Calculated properties

## BaBiO3 (Pm-3m)
HSE06 results
calculated VBM–CBM gap: 0.00 eV

## BaPbFe$_2$O$_6$ (No. 123)
r2SCAN results
largest atomic magnetic moment: 3.23 μ_B
magnetization: 0.78 T
Fermi-level spin polarization magnitude: 88 %
energy advantage of parallel spin alignment over the best alternative arrangement: 4 meV per magnetic atom

## K$_2$B$_{12}$H$_{12}$ (No. 202)
r2SCAN results
cell volume per atom: 11.3 Å3/atom
measured: volume 11.55 Å³/atom (diffraction)

## MgAgAu (No. 156)
r2SCAN results
incompressibility: 94 GPa

## defect pyrochlore KTaO$_3$
r2SCAN results
ε$_∞$ (r2SCAN): 4.04
measured: KTaO3 (Pm-3m): electronic permittivity 4.592

## LiLuTe$_2$ (No. 164)
r2SCAN+rVV10 results
cell volume per atom: 27.2 Å3/atom

## La$_3$Mn$_2$As$_2$F$_7$ (No. 99)
r2SCAN+U results
largest atomic magnetic moment: 4.26 μ_B
magnetization: 0.00 T
energy advantage of parallel spin alignment over the best alternative arrangement: -236.5 meV per magnetic atom

## Cs$_2$SrCeCl$_6$ (No. 166)
r2SCAN results
volumetric mass density: 3.17 g cm⁻³
formation energy with respect to competing phases: 81 meV per atom
cohesive energy of the solid: 3.93 eV/atom
DOS at the Fermi level: 0.81 per eV per atom

## CuZnS4 (P21/c)
r2SCAN+rVV10 results
formation energy from the elements: -0.36 eV/atom

## CeAsTe (Pnma)
r2SCAN results
volumetric mass density: 6.77 g cm⁻³
formation energy with respect to competing phases: -47 meV per atom
cohesive energy of the solid: 4.46 eV/atom
DOS at the Fermi level: 0.07 per eV per atom

## LuFeAl2 (Cmcm)
r2SCAN results
magnetization M: 0.52 μB/atom

## defect chalcopyrite MnGa$_2$Se$_4$
r2SCAN results
volumetric mass density: 4.81 g cm⁻³
formation energy with respect to competing phases: -16 meV per atom
cohesive energy of the solid: 3.51 eV/atom